First-principles data

SrGaSiH [P3m1], +2.4% biaxial strain in the (10-10) plane | GW (G₀W₀@HSE06) | calculated band gap Eg: 1.06 eV
CaZrO3 [R-3c] | PBEsol | calculated band gap Eg: 3.85 eV
PtSe6Sn2 [No. 12], +2% (001) biaxial strain | MGGAC | calculated band gap Eg: 1.00 eV
MgAc2O4 [I4/mmm] | N12 | calculated band gap Eg: 2.60 eV
InB3N4 [Imm2] | r²SCAN+rVV10 | calculated band gap Eg: 0.24 eV
AsCsCu [No. 12], -0.5% (100) biaxial strain | r²SCAN+D3(BJ) | calculated band gap Eg: 0.00 eV
Ge7Y3 [No. 65], +3.6% (001) biaxial strain | TM | calculated band gap Eg: 0.00 eV
Ti3Co2RuSi3 [Amm2] | r2SCAN | calculated band gap Eg: 0.00 eV
Co2FeRuY4 [No. 6], +1.5% (010) biaxial strain, out-of-plane dimension fixed | HSE06 (remark: doubtful: the cell isn't fully relaxed) | calculated band gap Eg: 0.00 eV
BaO6RuSb2Sr2 [No. 156] | r2SCAN | calculated band gap Eg: 0.00 eV
InO3Sb [No. 62], sheared by +1.2% between the [010] and [001] axes | HSE06 | calculated band gap Eg: 2.87 eV
2H-tungsten(IV) selenide | LDA | calculated band gap Eg: 0.96 eV; vs lab value: band gap 1.3 eV (2H, time-resolved ARPES)